Calculations on YSc6InN8 in No. 12 (under an applied pressure of 6 GPa) with PET-MAD-S 1.6 (machine-learned potential) yield an atomic volume of 11.6 Å^3/atom.

Calculations on ZnHgSSe in Pmm2 with revPBE yield an atomic volume of 25.8 Å^3/atom.

With DFT-r2SCAN, we obtain for KLaSn2O6 in No. 123 (initial structure: P4/mmm) an atomic volume of 13.4 Å^3/atom.

Calculations on ZrHfSiO6 in P2 with CHGNet 0.3.0+D3(BJ) (machine-learned potential) yield an atomic volume of 20.8 Å^3/atom.

With DFT (LDA), we obtain for Li3As in No. 225 an atomic volume of 13.6 Å^3/atom. Experimentally, Li3As (P63/mmc) has a volume of 16.27 Å³/atom (diffraction).

With DFT (LDA), we obtain for Mg6SeTe5 in No. 65 an atomic volume of 25.0 Å^3/atom.

With PET-OMat-S+D3(BJ) (machine-learned potential), we obtain for TaVMo2O11 in No. 160 an atomic volume of 15.1 Å^3/atom.

Calculations on TiTaCoAl in No. 47 with PW91 yield an atomic volume of 14.9 Å^3/atom.

Calculations on half-Heusler ScNiSb in F-43m with CHGNet 0.3.0 (machine-learned potential) yield an atomic volume of 19.2 Å^3/atom.

Calculations on InGa6N2Sb5 in No. 160 with SevenNet-l3i5 (machine-learned potential) yield an atomic volume of 24.6 Å^3/atom.

Calculations on t-HfO2 with SevenNet-l3i5 (machine-learned potential) yield an atomic volume of 11.3 Å^3/atom. Measurements on HfO2 (P21/c) find a volume of 11.53 Å³/atom (diffraction).

With MACE-MPA-0 (machine-learned potential), we obtain for VTaCSi in No. 160 an atomic volume of 13.0 Å^3/atom.

Calculations on Mg2Cd2CaZnSe6 in No. 8 with DFT-r2SCAN yield an atomic volume of 27.9 Å^3/atom.

Calculations on PbGe in F-43m with PW91 yield an atomic volume of 34.0 Å^3/atom.

Calculations on CoPtPd2Si4 in Pm (+3% uniaxial strain along [010]) with DFT-PBEsol yield an atomic volume of 13.9 Å^3/atom.

With DFT-PBEsol, we obtain for Ni6Si2Ge in P-6 (at 15 GPa) an atomic volume of 10.3 Å^3/atom.